Computed values

Ba2SrO2 (P-3m1) was studied in r²SCAN, where its calculated density equals 5.04 g/cm^3, its energy relative to the most stable decomposition products equals 159 meV/atom, its E_coh equals 4.46 eV atom⁻¹ and its N(EF) equals 0.56 per eV per atom.
Within linear response in PBEsol, LaAuSb2 (P4/nmm) is found to have an electron-phonon coupling constant λ of 0.52.
Cs3Ga8Sn (I-4m2) was studied in r²SCAN, where its magnetic moment equals 0.0 μB per atom.
tetragonal CsNa2PS4 (I-42m) was studied in r²SCAN, where its calculated smallest direct gap equals 3.07 eV.
Within r²SCAN, rhombohedral PbInBr3 (R3c) is found to have a calculated bandgap of 2.8 eV.
Within r²SCAN, YSn2 (Cmcm) is found to have an E_f of -0.6 eV atom⁻¹. Experiment gives it a formation enthalpy of -195 kJ/mol, or -0.672 eV per atom (give or take 0.043, at room temperature, by calorimetry).
rhombohedral LuBO3 (R3) was studied in r²SCAN, where its calculated density equals 6.33 g/cm^3, its energy relative to the most stable decomposition products equals 77 meV/atom and its E_coh equals 7.06 eV atom⁻¹. In the lab, LuBO3 (phase not stated) shows a density of 6.9 g/cm³.
Within PBEsol, SrCdBiH (R-3m) is found to have a magnetic moment of 0.0 μB per atom.